DFT results

1. Li6CdCl8 (space group Fm-3m): HSE06@PBE calculated band gap 5.5 eV
2. Au2AgIn2 (space group No. 156): PBEsol+D3(BJ) calculated band gap 0.0 eV
3. GaIn2BN4 (space group Cm), at 4 GPa: HSE06@PBE calculated band gap 1.4 eV
4. Li2SnO3 (space group No. 15): HSEsol calculated band gap 4.0 eV
5. BN (space group No. 187): GW (G0W0 from PBE) calculated band gap 6.0 eV; vs experiment: optical gap 6.04 eV (deep-UV cryogenic micro-photoluminescence of the exciton)
6. In3Sb (space group No. 25), (100) biaxial strain, ε = -1.2%: LDA calculated band gap 0.0 eV
7. sphalerite (ZnS), (001) biaxial strain, ε = +0.8%: PBEsol calculated band gap 2.0 eV; vs experiment: unstrained ZnS (zinc-blende, F-43m): band gap 3.67 eV (298 K, direct, optical absorption)
8. Mg2SSe (space group No. 156): GW (G0W0 from PBE) calculated band gap 4.3 eV
9. Al4PAs3 (space group No. 38): GW (G0W0 from PBEsol) calculated band gap 1.9 eV
10. BaSrHfTiO6 (space group No. 47), (100) biaxial strain, ε = +1%: PBE+rVV10L calculated band gap 2.3 eV
11. pyrophanite (MnTiO3) (space group R-3): PBEsol calculated band gap 1.1 eV
12. In2YAlN4 (space group Cm): SCAN calculated band gap 1.0 eV